{"compound": "BaTiO2S", "space_group": "Pm", "method": "GGA-PBE", "formation energy [eV/atom]": -2.52}
{"compound": "Co2CrCGe", "space_group": "Cmcm", "method": "GGA-PBE", "formation energy [eV/atom]": 0.01}
{"compound": "Sr2TiNbO6 (strontium titanium niobium oxide)", "space_group": "P4/mmm", "method": "LDA", "remark": "doubtful: it includes the strain energy of another functional's geometry", "formation energy [eV/atom]": -3.63}
{"compound": "Au4PbSnP4 (gold lead tin phosphide)", "space_group": "Amm2", "method": "PET-OMat-S (machine-learned potential)", "formation energy [eV/atom]": -0.16}
{"compound": "Ba2ZrSnO6 (barium zirconium tin oxide)", "space_group": "P4/mmm", "method": "GGA-PBEsol", "formation energy [eV/atom]": -2.90}
{"compound": "Zn5Se4Te", "space_group": "Imm2", "method": "optB88-vdW", "formation energy [eV/atom]": -0.67}
{"compound": "eulytine (Bi4Si3O12)", "method": "r²SCAN", "remark": "doubtful: it includes the strain energy of another functional's geometry", "formation energy [eV/atom]": -2.21}
{"compound": "ZrAl2 intermetallic", "space_group": "Fd-3m", "method": "PET-MAD-S 1.6 (machine-learned potential)", "formation energy [eV/atom]": -0.62, "experiment": "ZrAl2 (C14 Laves, MgZn2 type (hP12), P63/mmc): formation enthalpy = -168.9 kJ/mol (298 K, solution calorimetry in liquid Al)"}